Calculated properties

Within DFT (PBEsol), tricalcium aluminate (I4/mmm, No. 139) is found to have a lowest zone-centre optic mode frequency (negative when imaginary) of 124.5 cm-1, an average ε_∞ of 3.687, a directionally averaged long-wavelength refractive index of 1.920 and a Δn (n_e − n_o) of 0.031. In the lab, Ca3Al2O6 (cubic, Pa-3) shows a refractive index of 1.71 (clinker mineral).
L12 TiAl3 (Pm-3m) (+1.5% shear strain between [110] and [001]) was studied in HSEsol, where its lowest zone-centre optic mode frequency (negative when imaginary) equals 273.2 cm-1.
Co2In3Ti3 (P-62m, No. 189) (on the lattice of Zr3Co2In3) was studied in MACE-MPA-0 (machine-learned potential), where its lowest zone-centre optic mode frequency (negative when imaginary) equals -65.30 cm-1.
Within DFT (PBEsol), ordered AlP0.5Sb0.5 (R3m, No. 160) (+2.25% uniaxial strain along [0001]) is found to have a lowest zone-centre optic mode frequency (negative when imaginary) of 43.35 cm-1.
Within DFT (PBEsol), germanium dioxide (Cc, No. 9) is found to have a lowest zone-centre optic mode frequency (negative when imaginary) of 30.30 cm-1, an average ε_∞ of 2.809 and a directionally averaged long-wavelength refractive index of 1.676. Experiment gives GeO2 (P42/mnm) an electronic permittivity of 4.4 (along c). Experiment gives GeO2 (quartz, P3121) a refractive index of 1.735.
Within PET-OMat-S (machine-learned potential), InGaPSb (R3m) (+3.6% uniaxial strain along [0001], other dimensions held) is found to have a lowest zone-centre optic mode frequency (negative when imaginary) of 33.42 cm-1.
Within r2SCAN meta-GGA, Li2MgZnN2 (R3m) (+1.5% shear strain between [11-20] and [1-100]) is found to have a lowest zone-centre optic mode frequency (negative when imaginary) of 201.5 cm-1, an average ε_∞ of 5.318 and a directionally averaged long-wavelength refractive index of 2.306.
B2F8V (C2/m, No. 12) was studied in r2SCAN+D3(BJ), where its lowest zone-centre optic mode frequency (negative when imaginary) equals 83.37 cm-1.
In2Al3As3P2 (R3m) (+1% biaxial strain in the (0001) plane) was studied in r2SCAN+D4, where its lowest zone-centre optic mode frequency (negative when imaginary) equals 43.42 cm-1, its average ε_∞ equals 8.829 and its directionally averaged long-wavelength refractive index equals 2.971.
Within r2SCAN meta-GGA, AlIrLiZr (F-43m, No. 216) (on the lattice of ZrIrCuAl) is found to have a lowest zone-centre optic mode frequency (negative when imaginary) of 152.7 cm-1.
Within r2SCAN meta-GGA, disilicon dinitride oxide (Cmc2_1, No. 36) (+3.38% shear strain between [001] and [100]) is found to have a lowest zone-centre optic mode frequency (negative when imaginary) of 184.6 cm-1, an average ε_∞ of 3.196 and a directionally averaged long-wavelength refractive index of 1.788. In the lab, unstrained Si2N2O (Cmc21) shows a refractive index of 1.74 (at 589 nm, least principal value).
Within DFT (PBEsol), ClScSe (F-43m, No. 216) is found to have a lowest zone-centre optic mode frequency (negative when imaginary) of 143.2 cm-1, a lowest photon energy hν with α ≥ 10 μm⁻¹ of 2.141 eV, a reflectance at 589 nm of 37.87 %, a refractive index at 589 nm of 4.167, an extinction coefficient at 589 nm of 0.360 and a refractive index at 193 nm of 1.630.
Within PET-MAD-S 1.6 (machine-learned potential), AlB3P2Sb2 (Cmm2) (at 6 GPa) is found to have a lowest zone-centre optic mode frequency (negative when imaginary) of 91.76 cm-1.
Ga3AlN2Sb2 (Cmm2) (on the lattice of Ga3AlN2As2) was studied in r2SCAN meta-GGA, where its lowest zone-centre optic mode frequency (negative when imaginary) equals 30.08 cm-1.
AlGaIn2Se6 (P1, No. 1) (at 4 GPa) was studied in DFT (PBEsol), where its lowest zone-centre optic mode frequency (negative when imaginary) equals 44.89 cm-1.
Within MACE-MPA-0 (machine-learned potential), ZnCdSn2P3As (P1) (-1% biaxial strain in the (001) plane) is found to have a lowest zone-centre optic mode frequency (negative when imaginary) of 58.60 cm-1.